Simulation summary

MnMgO2 in R-3m, No. 166, double counting: following, kelvin: 600 by PBEsol+DMFT at 600 K, paramagnetic -> paramagnetic bandgap Eg calculated with DMFT 4.0 eV, DMFT long-time local moment along one axis in the paramagnetic state, maximum over sites 4.8 Bohr magnetons, largest DMFT instantaneous local moment m_inst along the spin quantisation axis 4.86 Bohr magnetons
3R-TaS2 in R3m by r2SCAN+rVV10 -> volume per atom 19.6 A^3/atom [observed: TaS2 (Fmm2): volume = 35.06 Å³/atom (diffraction)]
Ni2ZnO4 in P4_122, No. 91 by r2SCAN+U -> volume per atom 9.8 A^3/atom
pyrochroite MnO2H2 by r²SCAN -> ΔEf -1.39 eV atom⁻¹ [observed: formation enthalpy = -695 kJ/mol (298 K)]
Li9CuO10 in C2/m, No. 12 by GGA-PBE -> ΔEf -1.32 eV atom⁻¹
VTi3S4 in P-3m1, No. 164 by r2SCAN+D4 -> density 4.47 g/cm^3, E_compound − E_competing phases 77 meV atom⁻¹, DOS(EF) 0.54 per eV per atom
UZrN2 in R-3m by r²SCAN -> ΔEf -1.79 eV atom⁻¹
FeVO3(OH) in Pmn21 by r2SCAN+U -> ΔEf -1.86 eV atom⁻¹
AlCsGe3O8 in P-1, No. 2 by r²SCAN -> ΔEf -2.14 eV atom⁻¹
Fe2Co2Zn in R-3m by r²SCAN -> E(lowest non-FM order) − E(FM) 161 meV per magnetic atom
In5Cd2Rh4Li9 in Pmm2, No. 25 by r2SCAN+rVV10 -> magnetic moment per atom 0.00 μB per atom
Si2As4O9F2 in C2, No. 5 by GGA-PBE -> density 2.86 g/cm^3, atomisation energy per atom 4.91 eV atom⁻¹
PdSeS in Pca21 by r2SCAN+rVV10 -> ΔEf -0.32 eV atom⁻¹
MnNiI2 in R3m, No. 160 by HSE -> theoretical direct gap Eg^dir 2.03 eV
CrCsBr3 in P4/mbm, No. 127 by r2SCAN+U+rVV10 -> magnetic moment per atom 0.80 μB per atom
Ta3Hf2C4N in I4/mmm, No. 139 by r²SCAN -> K0 304 GPa
hexagonal CuCsCl3 in P6_122, No. 178 by r2SCAN+rVV10 -> density 3.80 g/cm^3, atomisation energy per atom 3.25 eV atom⁻¹
Si3O4BrCl3 in C2 by r²SCAN -> volume per atom 27.1 A^3/atom
NbBiO4 in Pnna, No. 52 by DD-r2SCANH with spin-orbit coupling -> smallest vertical gap relative to the band gap Eg, both from DD-r2SCANH 0.09 eV
TiF3 in C2/c, No. 15 by r2SCAN+U -> density 3.15 g/cm^3, E_compound − E_competing phases -182 meV atom⁻¹ [observed: TiF3 (hexagonal, R-3c): density = 2.98 g/cm³ (298 K)]
Fe4Ba4O9 in P2/m, No. 10 by r2SCAN+U -> volume per atom 15.6 A^3/atom
CaSiN2 in I-42d, No. 122 by GGA-PBE -> ΔEf -1.20 eV atom⁻¹
ReTa2B2 in P4/mbm, No. 127, non-spin-polarized by GGA-PBE -> density 15.70 g/cm^3, atomisation energy per atom 8.02 eV atom⁻¹, DOS(EF) 0.33 per eV per atom
Fe2BaSe4 in I4/m, No. 87 by r2SCAN+rVV10 -> volume per atom 25.2 A^3/atom